First-principles data

PBEsol gives polar orthorhombic ZrO₂ (+2.4% shear, axes [001] and [010]) (remark: without LO-TO splitting) a highest-frequency Γ mode without LO–TO splitting of 712 cm^-1. In experiments on unstrained ZrO2 (monoclinic, P21/c), the highest zone-centre phonon is 757 cm⁻¹ (highest Raman-active mode, Raman spectroscopy).
PET-OMat-S+D3(BJ) (machine-learned potential) predicts that H3SBr (space group R3m) has a mean atomic volume of 15.2 Å^3/atom.
PET-MAD-S 1.6 (machine-learned potential) predicts that trigonal CsHgInBr₆ (space group P312) has a ΔHf of -1.22 eV per atom.
r2SCAN+SOC predicts that hexagonal HfAu₂Al (space group P6₃/mmc) has a DOS within ~0.2 eV of EF of 0.447 states/eV per atom.
LDA+SOC gives tetragonal FrNa₂AsS₄ (space group I4̄2m) (under biaxial strain of +2.25% in the (100) plane, other dimensions fixed) a computed minimum direct band gap of 2.067 eV.
r²SCAN gives tetragonal Ti₃Cu₂Al (space group P4/mmm) a phonon resistivity ρph perpendicular to c at T = 300 K of 29.20 μΩ-cm, a phonon-induced electrical resistivity in the c direction at 300 K of 47.06 μΩ-cm, a λep of 0.502 and an electronic MFP λe (T = 300 K) of 3.803 nm.
r²SCAN predicts that TaNb5As2P4 (space group P1) has a mean interatomic distance between tantalum and its 6 nearest neighbouring atoms of 2.571 Å.
r²SCAN gives Sr6AlFeO2 (space group Fm-3m) (-1% uniaxial strain along [111]) a magnetic moment per atom of 0.12 μ_B/atom.
r²SCAN predicts that rhombohedral Ca₂Mg₃Cu (space group R3̄m) has a phonon resistivity ρph perpendicular to c at T = 300 K of 11.46 μΩ-cm, a phonon-induced electrical resistivity in the c direction at 300 K of 12.06 μΩ-cm, a λep of 0.282 and an electronic MFP λe (T = 300 K) of 11.99 nm.
HSE06 gives orthorhombic Ir₂RhAl₃ (space group Cmmm) ((001) biaxial strain, ε = +2%) a computed band gap of 0.00 eV.
PBEsol gives monoclinic PbZrO₃ (space group P2₁/m) a mean atomic volume of 13.7 Å^3/atom. In experiments on PbZrO3 (Pbam), the volume is 14.25 Å³/atom (300 K, diffraction).
SCAN predicts that tetragonal ZrTiPd₂Cu₂Al₂ (space group P4̄m2) has a mean atomic volume of 14.8 Å^3/atom.
PBEsol predicts that trigonal Ba₂Au (space group P3̄m1) (remark: without LO-TO splitting) has a highest-frequency Γ mode without LO–TO splitting of 90 cm^-1.
HSE06 predicts that rhombohedral SrYB₂O₆ (space group R3̄) has a lowest zone-center optical phonon frequency (negative if imaginary) of 90.27 cm^-1.
HSE06 predicts that AuAlS2 (space group P2/c) has a mean atomic volume of 18.8 Å^3/atom.
evGW0@r2SCAN gives rhombohedral Cd₃SnS₃Te (space group R3m) (in the Cd₃ZnS₃Te lattice) a computed band gap of 1.60 eV.